Crystal & Space group & Method & Result & lab value \\
\hline
GdH$_2$NO$_5$ & P2$_1$, monoclinic & LDA & a 6.141 angstrom; lattice parameter b 3.656 angstrom; c 7.466 angstrom; unit-cell angle β 97.12 ° & - \\
A15 Nb3Sn & Pm-3n & BEEF-vdW & a 5.326 angstrom & a = 5.289 Å (Cr3Si type, 75 at.% Nb) \\
Heusler GeMnRu$_2$ & - & RPBE & a 6.040 angstrom & a = 5.985 Å (powder) \\
cubic lithium sulfide & - & r²SCAN & a 5.690 angstrom & a = 5.72 Å (cF12) \\
Ge$_3$La$_5$ & P6$_3$/mcm, hexagonal & HSE06+D3 & a 8.883 angstrom; c 6.750 angstrom & a = 8.946, c = 6.893 Å (polycrystal, powder X-ray diffraction) \\
SrZrO3 & Pnma & PBE+D3 & a 5.840 angstrom; lattice parameter b 8.203 angstrom; c 5.787 angstrom & a = 5.811, b = 8.196, c = 5.791 Å (diffraction, on the paper's own axes) \\
L12 YPd3 & Pm-3m & r²SCAN+D4 & a 4.083 angstrom & a = 4.068 Å (diffraction) \\
α-hafnium & - & revPBE+D3 & a 3.166 angstrom; c 5.013 angstrom & a = 3.188, c = 5.042 Å (HCP) \\
alpha-pentatantalum trisilicide & - & r²SCAN & a 6.528 angstrom; c 11.855 angstrom & a = 9.88, c = 5.06 Å (β, W5Si3 type) \\
Ag2MoO4 & Fd-3m & vdW-DF2 & a 9.620 angstrom & a = 9.26 Å (spinel) \\
zinc bromide & I4$_1$/acd, tetragonal & SCAN & a 11.628 angstrom; c 21.556 angstrom & a = 11.434, c = 21.8 Å \\
CsCl-type AlSc & - & GGA-PBEsol & a 3.345 angstrom & a = 3.45 Å (CsCl type, 298 K) \\